Simulation summary

Formula & Space group & System & experiment & Theory & Remark & Result \\
\hline
HfSn2GeO8 & Cmm2 & - & - & mBJ & - & computed minimum direct band gap 3.510 eV \\
AuCuAl2O4 & P-6m2 & - & - & r2SCAN meta-GGA & without LO-TO splitting & top zone-centre optical mode 830 cm⁻¹ \\
wurtzite cadmium sulfide & P63mc & - & band gap = 2.4 eV (295 K) & r²SCAN+rVV10 & - & computed band gap 1.57 eV \\
Mg2TaIn & P4/mmm & - & - & DFT-LDA & - & average volume per atom 18.4 A^3/atom \\
LaCo2B2 & I4/mmm & -3% (001) biaxial strain & - & r2SCAN meta-GGA & without LO-TO splitting & top zone-centre optical mode 636 cm⁻¹ \\
CdAlAsO & Pca21 & - & - & DFT-LDA & - & conduction-band effective mass 0.10 m_0 \\
MnFeZn4 & P4/mmm & ε_[100] = +0.8%, uniaxial & - & r2SCAN meta-GGA & - & average volume per atom 13.7 A^3/atom \\
TiNiIn5 & P4/mmm & - & - & WC & - & density of states N(E) averaged over approximately E_F ± 0.2 eV 0.646 states/eV per atom \\
ordered Mg0.75Hg0.25O & P-43m & - & - & SevenNet-0 (machine-learned potential) & without LO-TO splitting & top zone-centre optical mode 473 cm⁻¹ \\
ordered W0.5Mo0.5Te2 & P-6m2 & - & - & r²SCAN+rVV10 & - & length of lattice vector a 3.544 Å; lattice parameter c 14.26 Å; ρ 8.458 g/cc; average nearest-neighbor distance 2.722 Å; mean Te–neighbor distance (3 nearest neighbors) 2.722 Å \\
calcium pyrovanadate (Ca2V2O7) & C2/m & - & - & r2SCAN meta-GGA & - & mean Ca–neighbor distance (6 nearest neighbors) 2.365 Å \\
Li5Pt & P4/mmm & - & - & r2SCAN meta-GGA & - & density of states N(E) averaged over approximately E_F ± 0.2 eV 0.323 states/eV per atom \\
ordered Sb2Te0.5Se2.5 & Cm & - & - & DFT-LDA & - & average volume per atom 26.7 A^3/atom \\
ordered Ba0.5Sr0.5Mg2As2 & C2/m & - & - & PET-OMAD-S (machine-learned potential) & - & bulk modulus B 47 GPa \\
VSe & P63/mmc & +1% uniaxial strain along [0001] & - & r2SCAN meta-GGA & not the ground state & net magnetization 1.50 μB per atom \\
TiRuRhSn & F-43m & - & - & r2SCAN meta-GGA & - & average volume per atom 15.5 A^3/atom \\
LaPd4Zn & Cmmm & - & - & HSE06 hybrid DFT & - & lowest ω_opt(Γ) (< 0 if imaginary) 54.12 cm⁻¹ \\
Cs2SiCl6 & Fm-3m & - & - & GGA-PBEsol & - & Hill-averaged shear modulus G_H 6.47 GPa; E_VRH 16.51 GPa; elastic stiffness c11 18.77 GPa; elastic stiffness c12 8.93 GPa; elastic stiffness c44 7.78 GPa \\
NaBTiO4 & I-4 & - & - & DD-r²SCANH & - & computed minimum direct band gap 7.586 eV \\
Ta6MoRh & Cmmm & - & - & PET-MAD-S 1.6 (machine-learned potential) & - & lowest ω_opt(Γ) (< 0 if imaginary) 95.33 cm⁻¹ \\
NaLuRuH6 & F-43m & +4.5% [110]/[001] shear strain & - & HSE06 hybrid DFT & - & computed band gap 4.03 eV \\
Ba2AgAu4As3 & P-4m2 & - & - & GGA-PBEsol & - & lowest ω_opt(Γ) (< 0 if imaginary) -26.18 cm⁻¹ \\
columbite-type tin dioxide & - & - & SnO2 (P42/mnm): volume = 11.91 Å³/atom (diffraction) & r2SCAN meta-GGA & - & average volume per atom 11.9 A^3/atom \\
V8Pd & I4/mmm & at a pressure of 1.5 GPa & - & r²SCAN+SOC & - & density of states N(E) averaged over approximately E_F ± 0.2 eV 0.997 states/eV per atom \\
YInF6 & Fm-3m & - & - & DFT-LDA & - & average volume per atom 18.3 A^3/atom \\
β-strontium cyanamide & - & - & - & MGGAC & - & computed band gap 3.87 eV \\
ScZn3 & P63/mmc & - & - & rMS-RPBEl & - & density of states N(E) averaged over approximately E_F ± 0.2 eV 0.452 states/eV per atom \\
HfTeH2 & R3m & - & - & vdW-DF-cx & - & formation enthalpy -0.62 eV/atom \\
titanium dioxide-II & - & -1% (001) biaxial strain & - & GGA-PBEsol & - & strain-induced change in total energy 2.302 meV atom⁻¹; half-trace of the in-plane stress tensor (compression negative) -3.693 GPa \\
CoMo3 & Immm & ε_[001] = +1%, uniaxial & - & PBEsol+DMFT & - & max. long-lived d moment (PM state) 0.906 μ_B; highest instantaneous on-site magnetic moment of the d electrons 1.762 μ_B; mass enhancement m*/m 2.049 \\
delafossite copper indium oxide & R-3m & ε_[11-20] = -1.5%, uniaxial & unstrained CuInO2 (3-layer polytype, R-3m): highest zone-centre phonon = 678 cm⁻¹ (powder, Raman) & MACE-MPA-0 (machine-learned potential) & without LO-TO splitting & top zone-centre optical mode 582 cm⁻¹ \\
Be2Zn3SSe4 & R3m & - & - & r2SCAN meta-GGA & without LO-TO splitting & top zone-centre optical mode 549 cm⁻¹ \\